{"compound": "AlIn3Se8", "space_group": "Cm", "method": "rVV10", "remark": "doubtful: the cell and its end members may not have kept one structure", "ΔH_mix relative to InSe2 (C2/m) and AlSe2 (C2/m) [meV atom⁻¹]": 16.25}
{"compound": "LaO2", "space_group": "No. 38", "method": "r2SCAN0", "calculated band gap [eV]": 5.3}
{"compound": "La3FeRu2Co6", "space_group": "C2/m", "method": "r2SCAN+rVV10", "magnetization M [μ_B/atom]": 0.9}
{"compound": "Ga2SbBi", "space_group": "No. 122", "method": "MACE-MPA-0 (machine-learned potential)", "ΔEf [eV atom⁻¹]": -0.1}
{"compound": "3R-WS2", "space_group": "R3m", "system": "at 1 GPa", "method": "rev-vdW-DF2", "volume per atom [Å³/atom]": 18, "lab value": "WS2 (R3m) at ambient pressure: volume = 17.74 Å³/atom (diffraction)"}
{"compound": "iron monoaluminide", "space_group": "No. 63", "method": "HSE06", "ΔEf [eV atom⁻¹]": -0.1, "lab value": "FeAl (B2, Pm-3m): formation enthalpy = -50 kJ/mol"}
{"compound": "Sr5Se2S2Te", "space_group": "No. 8", "method": "DD-r2SCANH", "calculated band gap [eV]": 3.7}
{"compound": "Cd2Zn3Se3Te2", "space_group": "No. 160", "method": "Stillinger-Weber (force field)", "Voigt–Reuss–Hill shear modulus [GPa]": 26.43, "E_Hill [GPa]": 69.12, "single-crystal elastic constant C11 [GPa]": 101.0, "single-crystal elastic constant C12 [GPa]": 44.06, "single-crystal elastic constant C13 [GPa]": 37.89, "single-crystal elastic constant C33 [GPa]": 97.45}
{"compound": "PbGe7", "space_group": "No. 115", "method": "LDA", "frequency of the lowest Γ-point optical mode (negative values denote imaginary frequencies) [cm^-1]": 43.22}
{"compound": "wurtzite GaN", "space_group": "P63mc", "system": "-2.4% uniaxial strain along [1-100]", "method": "PBEsol", "remark": "without LO-TO splitting", "highest phonon wavenumber at q = 0 (without LO–TO splitting) [cm^-1]": 684, "lab value": "unstrained GaN (P63mc): highest zone-centre phonon = 692 cm⁻¹ (300 K, inelastic x-ray scattering)"}
{"compound": "BeZnS2", "space_group": "P-4m2", "system": "-1.5% biaxial strain in the (001) plane", "method": "rSCAN", "strain energy Es [meV atom⁻¹]": 3.480, "mean in-plane stress σ∥ (positive = tensile) [GPa]": -2.138}
{"compound": "Ca4AsTe2Cl", "space_group": "No. 139", "method": "HSE06", "calculated band gap [eV]": 2.4}
{"compound": "Rb3YCl6", "space_group": "No. 148", "system": "lattice parameters set to Rb3YBr6 values", "method": "r²SCAN", "static dielectric constant ε0": 7}
{"compound": "LiRbNa2S2", "space_group": "P4mm", "method": "LDA", "ΔEf [eV atom⁻¹]": -1.1}
{"compound": "AuCd-type MoIr", "system": "-1% uniaxial deformation along [001]", "method": "MACE-MPA-0 (machine-learned potential)", "volume per atom [Å³/atom]": 15, "lab value": "unstrained MoIr (Pmma): volume = 14.64 Å³/atom (diffraction)"}
{"compound": "Au2AlGaS4", "space_group": "No. 82", "method": "HSE06", "calculated direct gap Eg,dir [eV]": 1.504, "hole eff. mass (directional harmonic avg.) [mₑ]": 0.560}